First-principles data

With GGA-PBE, we obtain for rhombohedral RhCo4Ni2 [R3m] (-1.5% biaxial strain in the (0001) plane) a unit cell dimension a of 2.510 angstrom, a c-axis lattice parameter of 43.51 angstrom, a calculated density of 9.570 g cm⁻³, a mean nearest-neighbour (NN) spacing of 2.485 angstrom, a shortest Rh–X distance (X in the first shell) of 2.510 angstrom and a longest Rh bond length in the first coordination shell of 2.636 angstrom. With PET-OMat-S (machine-learned potential), we obtain for Sc2InGaN4 [Cmmm] a polycrystalline shear modulus in the Voigt-Reuss-Hill approximation of 116.4 GPa and a VRH Young's modulus of 286.5 GPa. Calculations on trigonal ZrSSe [P3m1] with GFN1-xTB (tight binding) (remark: doubtful: it relaxed to a cell whose proportions differ from the given one's by over 8%) yield a softest optical mode frequency at q = 0 (negative if unstable) of 124.4 cm^-1. Calculations on tetragonal Mn3Co [P4/mmm] (+3% biaxial strain in the (001) plane) with GGA-PBE (remark: doubtful) yield a calculated energy band gap of 0.00 eV. With GGA-PBEsol, we obtain for BaPbTi2O6 [Pmm2] (remark: doubtful) a conduction-band effective mass of 0.67 m_e. Calculations on trigonal Cd2HgF6 [P-3m1] with GW (G₀W₀@PBE) yield a calculated energy band gap of 4.00 eV. Calculations on cubic Al2Mo [Fm-3m] with GGA-PBE yield an E_f of 0.45 eV per atom. Calculations on cubic perovskite lead metastannate [Pm-3m] with r²SCAN yield a calculated minimum direct band gap of 3.364 eV. In experiments on PbSnO3 (Fd-3m), the band gap is 2.8 eV (powder, UV-vis diffuse reflectance).